Calculated properties

rev-vdW-DF2 gives YScAu2Ge2 (#156) (-0.8% biaxial strain in the (0001) plane) an atomic volume of 19.6 Å³/atom. r2SCAN+D3(BJ)-ATM gives AsPS3 (#7) an atomic volume of 23.4 Å³/atom. AM05 gives quaternary Heusler MnCoNiSn (#216) (-0.5% biaxial strain in the (001) plane) an atomic volume of 13.1 Å³/atom. PBEsol predicts that NaSbTe2 (P4mm) has an atomic volume of 30.7 Å³/atom. MACE-MPA-0 (machine-learned potential) gives ZrNi4Cu (#216) an atomic volume of 12.9 Å³/atom. HSE06 gives CoCuAg8 (#65) (remark: not the ground state) an atomic volume of 16.7 Å³/atom. HSE06+D3(BJ) predicts that HgGaI4 (#2) has an atomic volume of 36.7 Å³/atom. LDA gives beta-V2O5 (P21/m) (+1.2% biaxial strain in the (001) plane) an atomic volume of 10.9 Å³/atom. As measured, unstrained V2O5 (Pmmn) has a volume of 12.80 Å³/atom (292 K, diffraction).